First-principles data

## NbTi2CN2 (Immm)
PBEsol results
volume: 9.9 Å³ per atom

## ordered CuIn0.5Al1.5 (Fmm2)
PET-OMat-S (machine-learned potential) results
volume: 16.2 Å³ per atom

## Mo4Se5S3 (Cm)
PBE+D3(BJ) results
volume: 18.8 Å³ per atom

## Ti2SrBaO6 (I4mm)
rigid-ion Morse (force field) results
remark: doubtful
volume: 12.5 Å³ per atom

## TaYO4 (Cmmm)
PBE results
volume: 13.5 Å³ per atom
lab value: TaYO4 (P2/c): volume = 12.21 Å³/atom (diffraction)

## ordered Mg0.25Zn0.75O (Pm-3m)
WC results
volume: 9.6 Å³ per atom

## AlNiMnSi (F-43m)
MACE-MPA-0 (machine-learned potential) results
volume: 11.4 Å³ per atom

## AlTi2N MAX phase
MACE-MPA-0 (machine-learned potential) results
volume: 13.2 Å³ per atom

## NiRuSi4 (R-3m)
PBEsol results
volume: 13.9 Å³ per atom

## Ag3CuCo4 (P-6m2)
EAM (force field) results
volume: 13.7 Å³ per atom

## ZrS2 (P-3m1)
LDA results
volume: 21.1 Å³ per atom

## W2S5O (I4/mmm)
PET-OMAD-S (machine-learned potential) results
volume: 22.6 Å³ per atom

## NiPd3 (Pm-3m)
PBEsol results
volume: 13.6 Å³ per atom

## Co2NbScSb2 (R3m)
LDA results
volume: 17.0 Å³ per atom

## ordered In0.5Al0.5N (Pmc21)
LDA results
volume: 12.5 Å³ per atom

## GaAlIn2O6 (R3)
PBEsol+D3(BJ) results
volume: 10.8 Å³ per atom

## Al5Ga3B2As10 (R3m)
PET-OMat-S (machine-learned potential) results
volume: 21.7 Å³ per atom

## ordered GeS0.5Te0.5 (Cm)
PBE results
volume: 24.6 Å³ per atom

## Ag4GeCS6 (Cm)
PBE results
volume: 24.3 Å³ per atom

## Ge2Si (Pmn21)
MACE-MPA-0 (machine-learned potential) results
volume: 22.2 Å³ per atom

## ordered In0.8Al0.2Sb (I-4)
PBE results
volume: 35.1 Å³ per atom

## BiSbTe2Se (R3m)
PET-MAD-S 1.6+D3(BJ) (machine-learned potential) results
volume: 31.7 Å³ per atom

## rocksalt PbS
PBE results
volume: 27.2 Å³ per atom
lab value: volume = 25.91 Å³/atom (150 K, diffraction)

## Mo4Ti (Fmmm)
PBE results
volume: 15.9 Å³ per atom

## Zn4Cd2S3Te3 (Cm)
Stillinger-Weber (force field) results
volume: 25.5 Å³ per atom

## Ga2BP3 (Pm)
PBE results
volume: 17.5 Å³ per atom

## SiGe3C4 (P-43m)
LDA results
volume: 11.2 Å³ per atom

## Zn2CdMgTe4 (Pmm2)
PBE results
volume: 32.3 Å³ per atom

## SbAsO5 (C2/c)
SevenNet-l3i5 (machine-learned potential) results
volume: 14.0 Å³ per atom
lab value: SbAsO5 (P212121): volume = 14.04 Å³/atom (diffraction)

## Si4GeC3 (Cm)
PBEsol results
volume: 12.6 Å³ per atom

## CdO (Fm-3m)
optB88-vdW results
volume: 13.3 Å³ per atom
lab value: volume = 12.95 Å³/atom (diffraction)

## ordered W0.75Mo0.25 (Immm)
PBEsol results
volume: 15.6 Å³ per atom